First-principles data

When TaWC2 in P4/mmm is calculated with PET-OMat-S (machine-learned potential), the C44 is 125.8 GPa, the ν_VRH is 0.289, the longitudinal sound speed in the polycrystalline material is 6.151 km/s, the isotropic aggregate V_S is 3.348 km/s and the Debye characteristic temperature from elastic data is 502.1 K.
We ran PET-OMat-S (machine-learned potential) on CoPt2Si6 in I4/mmm and found that its C44 is 14.44 GPa.
We ran MACE-MPA-0 (machine-learned potential) on CsAu3S2 in P-3m1 and found that its C44 is 3.24 GPa, its ν_VRH is 0.360, its longitudinal sound speed in the polycrystalline material is 1.515 km/s, its isotropic aggregate V_S is 0.709 km/s and its Debye characteristic temperature from elastic data is 73.36 K.
We ran MACE-MPA-0 (machine-learned potential) on MgGeCSe in R3m and found that its C44 is 2.57 GPa and its ν_VRH is 0.390.
We ran SevenNet-0+D3(BJ) (machine-learned potential) on BeCdZnTe3 in P3m1 and found that its C44 is 9.58 GPa.
We ran MACE-MPA-0 (machine-learned potential) on MgIn2SbP in P6_3mc and found that its C44 is 13.86 GPa, its ν_VRH is 0.352, its longitudinal sound speed in the polycrystalline material is 3.559 km/s, its isotropic aggregate V_S is 1.703 km/s and its Debye characteristic temperature from elastic data is 190.3 K.
We ran DFT (PBEsol) on rhodium (Rh) in Fm-3m and found that its C44 is 214.7 GPa. In experiments on it, the C44 is 184 GPa (fcc, 300 K).
When Y4AgHg2Cd in R-3m is calculated with MACE-MPA-0 (machine-learned potential), the C44 is 23.16 GPa, the ν_VRH is 0.309, the longitudinal sound speed in the polycrystalline material is 3.489 km/s, the isotropic aggregate V_S is 1.833 km/s and the Debye characteristic temperature from elastic data is 207.2 K.
We ran PET-OMat-S (machine-learned potential) on NiPt in P4/mmm (at the lattice parameters of NiFe) and found that its C44 is 195.7 GPa, its ν_VRH is 0.353, its longitudinal sound speed in the polycrystalline material is 6.251 km/s, its isotropic aggregate V_S is 2.980 km/s and its Debye characteristic temperature from elastic data is 446.1 K.
When Mn6AlBSb in P-6 is calculated with PET-OMat-S (machine-learned potential), the C44 is 74.73 GPa.
We ran PET-OMat-S (machine-learned potential) on CeFeCoGe2 in I-4m2 and found that its C44 is 76.68 GPa.
When Ru in Fm-3m is calculated with r²SCAN+rVV10, the C44 is 259.6 GPa, the ν_VRH is 0.261, the longitudinal sound speed in the polycrystalline material is 6.950 km/s, the isotropic aggregate V_S is 3.952 km/s and the Debye characteristic temperature from elastic data is 549.5 K. Experiment gives Ru (hcp, P63/mmc) a Poisson's ratio of 0.25 (298 K, annealed), a longitudinal speed of sound of 6530 m/s (293 K) and a transverse speed of sound of 3740 m/s. Experiment gives Ru (hexagonal, P63/mmc) a Debye temperature of 600 K (approximate).
We ran PET-OMAD-S (machine-learned potential) on Ta4WZrC6 in P3m1 and found that its C44 is 207.3 GPa.
We ran MACE-MPA-0 (machine-learned potential) on copper scandium oxide (CuScO2) in P6_3/mmc (at the lattice parameters of CuGaO2) and found that its C44 is 13.22 GPa and its ν_VRH is 0.409.
When fcc copper is calculated with DFT (PBE), the C44 is 87.01 GPa. In the lab, it shows a C44 of 75.4 GPa (single crystal, 298 K, adiabatic).
When body-centered cubic niobium is calculated with DFT (PBE), the C44 is 15.10 GPa, the ν_VRH is 0.426, the longitudinal sound speed in the polycrystalline material is 4.923 km/s, the isotropic aggregate V_S is 1.766 km/s and the Debye characteristic temperature from elastic data is 227.0 K. In the lab, it shows a C44 of 28.4 GPa (single crystal, 298 K), a Poisson's ratio of 0.38 (bcc, 293 K), a longitudinal speed of sound of 5068 m/s (293 K), a transverse speed of sound of 2100 m/s, or 2.1 km/s (bcc) and a Debye temperature of 276 K (bcc).
When rock-salt indium antimonide in Fm-3m is calculated with r²SCAN+SOC, the C44 is 12.65 GPa.
We ran DFT (LDA) on NaCl-type yttrium monosulfide and found that its C44 is 25.19 GPa, its ν_VRH is 0.302, its longitudinal sound speed in the polycrystalline material is 5.995 km/s, its isotropic aggregate V_S is 3.191 km/s and its Debye characteristic temperature from elastic data is 393.0 K. Experiment gives YS (Fm-3m) a C44 of 30 GPa, a Poisson's ratio of 0.284 (single crystal, isotropic average of ultrasonic single-crystal elastic constants), a longitudinal speed of sound of 5.79 km/s (from the elastic constants, on a single crystal), a transverse speed of sound of 3.181 km/s (NaCl type, polycrystal) and a Debye temperature of 358 K (single crystal, calorimetric, low-temperature specific heat).
When Mg2Cu2S3Se in P3m1 is calculated with SevenNet-l3i5 (machine-learned potential), the C44 is 11.77 GPa.
When Ni5CuSe6 in R-3 is calculated with MACE-MPA-0 (machine-learned potential), the C44 is 15.93 GPa, the ν_VRH is 0.411, the longitudinal sound speed in the polycrystalline material is 4.254 km/s, the isotropic aggregate V_S is 1.652 km/s and the Debye characteristic temperature from elastic data is 221.8 K.
We ran DFT (PBE) on fcc gold and found that its C44 is 26.75 GPa, its ν_VRH is 0.436, its longitudinal sound speed in the polycrystalline material is 3.015 km/s, its isotropic aggregate V_S is 1.013 km/s and its Debye characteristic temperature from elastic data is 131.1 K. As measured, Au (Fm-3m) has a C44 of 42 GPa (cubic, single crystal, 296.5 K), a Poisson's ratio of 0.44 (polycrystal, 295 K), a longitudinal speed of sound of 3.251 km/s, a transverse speed of sound of 1200 m/s, or 1.2 km/s (293 K, hard-drawn) and a Debye temperature of 165 K (compiled low-temperature limit).
When GeSi3 in P-4m2 is calculated with PET-OMat-S (machine-learned potential), the C44 is 69.04 GPa, the ν_VRH is 0.211, the empirical-model Hv is 8.643 GPa, the longitudinal sound speed in the polycrystalline material is 7.120 km/s, the isotropic aggregate V_S is 4.309 km/s and the Debye characteristic temperature from elastic data is 512.9 K.
When Co3Cu in P-3m1 is calculated with MEAM (force field), the C44 is 58.66 GPa, the ν_VRH is 0.323, the longitudinal sound speed in the polycrystalline material is 5.671 km/s, the isotropic aggregate V_S is 2.899 km/s and the Debye characteristic temperature from elastic data is 431.3 K.
When Sr2Pd5Cd5 in P-6m2 is calculated with PET-OMAD-S (machine-learned potential), the C44 is 32.88 GPa.
When MgSc2SiO6 in P-6m2 is calculated with MACE-MPA-0+D3(BJ) (machine-learned potential), the C44 is 110.8 GPa, the ν_VRH is 0.375, the longitudinal sound speed in the polycrystalline material is 8.019 km/s, the isotropic aggregate V_S is 3.590 km/s and the Debye characteristic temperature from elastic data is 547.5 K.
When HfPtSi in F-43m is calculated with DFT (r2SCAN), the C44 is 88.35 GPa, the ν_VRH is 0.316, the longitudinal sound speed in the polycrystalline material is 4.771 km/s, the isotropic aggregate V_S is 2.473 km/s and the Debye characteristic temperature from elastic data is 310.8 K.
When Fe7CoPtNi5 in P4mm is calculated with PET-OMat-S (machine-learned potential), the C44 is 128.5 GPa, the ν_VRH is 0.220, the longitudinal sound speed in the polycrystalline material is 5.097 km/s, the isotropic aggregate V_S is 3.053 km/s and the Debye characteristic temperature from elastic data is 446.2 K.
We ran PET-OMat-S (machine-learned potential) on Al2NP in P3m1 and found that its C44 is 42.22 GPa, its ν_VRH is 0.301, its longitudinal sound speed in the polycrystalline material is 7.930 km/s, its isotropic aggregate V_S is 4.233 km/s and its Debye characteristic temperature from elastic data is 568.1 K.
We ran PET-MAD-S 1.6 (machine-learned potential) on tantalum nitride (TaN) in P6_3/mmc and found that its C44 is 192.1 GPa.
When LaSi2TaO8 in I-4m2 is calculated with SevenNet-0+D3(BJ) (machine-learned potential), the C44 is 49.69 GPa.
We ran SevenNet-0 (machine-learned potential) on LuLaSn6 in P4/mmm and found that its C44 is 14.29 GPa.
We ran SevenNet-0 (machine-learned potential) on Li2PbTa2O7 in I4/mmm and found that its C44 is 69.33 GPa, its ν_VRH is 0.240, its longitudinal sound speed in the polycrystalline material is 5.063 km/s, its isotropic aggregate V_S is 2.960 km/s and its Debye characteristic temperature from elastic data is 423.1 K.